Simulation summary

formula; symmetry; system; method; volume [Å³/atom]; experiment
SrAg2GeS3Se; P2; -; r²SCAN; 23; -
trigonal HfZrGeO6; #156; -; MACE-MPA-0 (machine-learned potential); 11; -
tetragonal YAu5Al2; #139; -; SG4; 18; -
tetragonal BeAg2SnSe4; #121; +1% equibiaxial strain in (001); GGA-PBEsol; 24; -
orthorhombic MnO3Cl; #36; at a pressure of 2 GPa; LDA; 13; -
monoclinic Sc2AlN3; #8; -; GGA-PBEsol; 12; -
hexagonal Ti6Bi2P; #189; -; GGA-PBEsol; 18; -
Nb3B2; P4/mbm; -1.2% biaxial strain in the (001) plane; GGA-PBEsol; 12; -
trigonal MnCo3Ga2; #164; at a pressure of 3 GPa; MACE-MPA-0 (machine-learned potential); 12; -
HfTi2Te6; P-31m; -2.4% biaxial strain in the (0001) plane; r2SCAN+D3(BJ); 27; -
tetragonal LaMnSiN; #129; -1.2% [001] uniaxial strain; GGA-PBEsol; 15; -
Mo6Co7 μ phase; -; -; PET-OMat-S (machine-learned potential); 13; volume 12.90 Å³/atom (diffraction)